[rVV10] GeSbSe₃ [R3̄, no. 148] (remark: without LO-TO splitting): top zone-centre optical mode = 294 1/cm
[HSE12] NiCoLaP₂ [I4̄m2, no. 119] (remark: doubtful: it relaxed to a cell whose proportions differ from the given one's by over 8%; without LO-TO splitting): top zone-centre optical mode = 312 1/cm
[r²SCAN] K2SnSe3 [P-1], -0.5% biaxial strain in the (001) plane (remark: without LO-TO splitting): top zone-centre optical mode = 267 1/cm
[PET-OMAD-S (machine-learned potential)] ordered PbS₀.₄Se₀.₆ [R3̄m, no. 166] (remark: without LO-TO splitting): top zone-centre optical mode = 211 1/cm
[HSE06] AgNb₂C [R3̄m, no. 166] (remark: without LO-TO splitting): top zone-centre optical mode = 670 1/cm
[PET-OMAD-S+D3(BJ) (machine-learned potential)] CO₂ (carbon dioxide) [Pnma, no. 62], at 1 GPa (remark: without LO-TO splitting): top zone-centre optical mode = 2392 1/cm [measured: CO2 (alpha-CO2 (cubic), Pa-3): highest zone-centre phonon 2344 cm⁻¹ (film, 65 K, infrared transmission spectroscopy)]
[HSE06] Pd₂SrSiP [I4mm, no. 107], on the lattice of SrPd2GeP (remark: without LO-TO splitting): top zone-centre optical mode = 323 1/cm
[PBEsol] PbSr₃Se₄ [Pmmm, no. 47] (remark: without LO-TO splitting): top zone-centre optical mode = 156 1/cm
[r²SCAN] La₂Si₂O₇ (lanthanum disilicate) [C2/m, no. 12] (remark: without LO-TO splitting): top zone-centre optical mode = 1022 1/cm
[r²SCAN] Zn₄HgS₃Se₂ [R3m, no. 160] (remark: without LO-TO splitting): top zone-centre optical mode = 333 1/cm
[r²SCAN] AlPO₄ (aluminum phosphate) [P2₁, no. 4] (remark: without LO-TO splitting): top zone-centre optical mode = 1265 1/cm
[r²SCAN] zircon-type lutetium orthovanadate [I4₁/amd, no. 141], +2.4% uniaxial strain along [001] (remark: without LO-TO splitting): top zone-centre optical mode = 915 1/cm [measured: unstrained LuVO4 (I41/amd): highest zone-centre phonon 899 cm⁻¹ (Raman)]
[rVV10] ordered ZnSe₀.₇₅Te₀.₂₅ [Pmm2, no. 25], +3.6% shear strain between [100] and [001] (remark: without LO-TO splitting): top zone-centre optical mode = 223 1/cm
[PBEsol] NaRhO2 [R3m] (remark: doubtful; without LO-TO splitting): top zone-centre optical mode = 513 1/cm
[PET-OMat-S (machine-learned potential)] AgNi₃N [Pm3̄m, no. 221], +3% biaxial strain in the (001) plane (remark: without LO-TO splitting): top zone-centre optical mode = 603 1/cm
[r²SCAN] In₂Pt₂CdMg [P4̄m2, no. 115], +2% biaxial strain in the (001) plane, other dimensions held (remark: without LO-TO splitting): top zone-centre optical mode = 232 1/cm